Within DFT-PBEsol, HfSnGe4Si2O16 [C2/m] is found to have a calculated E_gap of 2.13 eV.

strontium titanate [P4mm] was studied in DFT (r2SCAN), where its calculated E_gap equals 2.37 eV. In experiments on SrTiO3 (Pm-3m), the band gap is 3.2 eV (298 K).

Within GFN1-xTB (tight binding), Ag3Br2I [I4/mmm] is found to have a calculated E_gap of 1.49 eV.

Within DFT-PBE, the aluminum gallium nitride AlGa2N3 [P3m1] is found to have a calculated E_gap of 2.14 eV. When AlGa2N3 (alloy, P63mc) is measured, the band gap is 4.09 eV (film, photoluminescence peak).

Within DFT-PBEsol, B1 magnesium oxide is found to have a calculated E_gap of 4.65 eV. When MgO (Fm-3m) is measured, the band gap is 7.8 eV (direct).

Within DFT (LDA), AsSbSeTe2 [P21/m] is found to have a calculated E_gap of 0.00 eV.

Within DFT (r2SCAN), PbSrNb2O6 [P4/mmm] (-1.2% biaxial strain in the (001) plane) is found to have a calculated E_gap of 0.00 eV.

rhombohedral bismuth ferrite [R3c] was studied in r2SCANh, where its calculated E_gap equals 2.94 eV.

Within WC, the scandium lutetium indium oxide ScLuIn2O6 [P-3m1] is found to have a calculated E_gap of 1.74 eV.

the zirconium molybdenum silicide ZrMoSi4 [P2] (+1.6% biaxial strain in the (010) plane) was studied in DFT-PBEsol, where its calculated E_gap equals 0.00 eV.

aluminum thiophosphate [I222] (+0.8% biaxial strain in the (001) plane) was studied in hybrid DFT (HSE06), where its calculated E_gap equals 3.49 eV.

the cesium sodium fluoride CsNaF2 [R-3m] was studied in PBE+D3(BJ), where its calculated E_gap equals 5.62 eV.

A two-dimensional structure of gold(I) bromide was studied in DFT (r2SCAN), where its calculated E_gap equals 2.35 eV.

Within hybrid DFT (HSE06), the yttrium scandium nitride YSc2N3 [P-3m1] (+1.6% uniaxial strain along [1-100], other dimensions held) (remark: doubtful: the step to a band edge, which was taken from another method's bands, may not hold here) is found to have a calculated E_gap of 0.90 eV.

Within DFT (LDA), In2AsSb [C222] is found to have a calculated E_gap of 0.00 eV. When InAs0.50Sb0.50 (alloy, zinc blende, F-43m) is measured, the band gap is 0.11 eV (film, 5 K, magneto-infrared transmission).

Within PBE+D3(BJ), Ag2H2PCl [Amm2] is found to have a calculated E_gap of 0.00 eV.

Within PBE0@PBE, palladium(II) bromide [C2/c] (+2.4% shear strain between [001] and [010]) is found to have a calculated E_gap of 2.45 eV.

Within DFT (r2SCAN), TiTaRu2 [Fm-3m] (at 3 GPa) is found to have a calculated E_gap of 0.00 eV.

2H-tungsten disulfide [P63/mmc] was studied in DFT (r2SCAN), where its calculated E_gap equals 1.11 eV. Experimentally, it has a band gap of 1.35 eV (indirect).

Within PBE0, HZO [P-4m2] is found to have a calculated E_gap of 6.72 eV.

Within HSE06@PBE, the rubidium tin oxide Rb2Sn2O3 [R-3m] (+0.5% biaxial strain in the (0001) plane) is found to have a calculated E_gap of 1.91 eV.

KSrHfBiO6 [F-43m] (+1.5% biaxial strain in the (001) plane) was studied in HSE06@PBE, where its calculated E_gap equals 3.07 eV.

Within DFT (LDA), the scandium aluminum nitride ScAlN2 [P4/mmm] (-0.8% biaxial strain in the (110) plane) is found to have a calculated E_gap of 0.45 eV.

Within PBE0@PBE, hafnium oxide [Pca21] is found to have a calculated E_gap of 7.04 eV. When HfO2 (phase not stated) is measured, the band gap is 5.6 eV (approximate, gate dielectric).

NbSF2 [P4/mmm] (-1.5% biaxial strain in the (001) plane) was studied in revPBE, where its calculated E_gap equals 0.00 eV.

A two-dimensional structure of indium monoselenide (+3% biaxial strain in its plane) was studied in HSE06@PBE, where its calculated E_gap equals 2.30 eV.

B19 TiPd (+3% uniaxial strain along [010]) was studied in DFT (r2SCAN), where its calculated E_gap equals 0.00 eV.

the titanium platinum cobalt silicide TiPt2CoSi4 [Pm] was studied in DFT-PBEsol, where its calculated E_gap equals 0.00 eV.

GaAl2N3 [Cm] (Cm order with 50% unlike pairs) was studied in PBEsol+D3, where its calculated E_gap equals 3.41 eV. Measurements on GaAl2N3 (alloy, P63mc) find a band gap of 4.87 eV (film, optical transmittance and reflectance).

Within PBE+rVV10L+U, the niobium tantalum oxide NbTa3O8 [P4/mmm] is found to have a calculated E_gap of 0.00 eV.

Within DFT (LDA), InGaSbAs [P3m1] is found to have a calculated E_gap of 0.00 eV.

K2BiCPO7 [P21/m] (+1.5% uniaxial strain along [100]) was studied in HSE06@PBE, where its calculated E_gap equals 5.35 eV.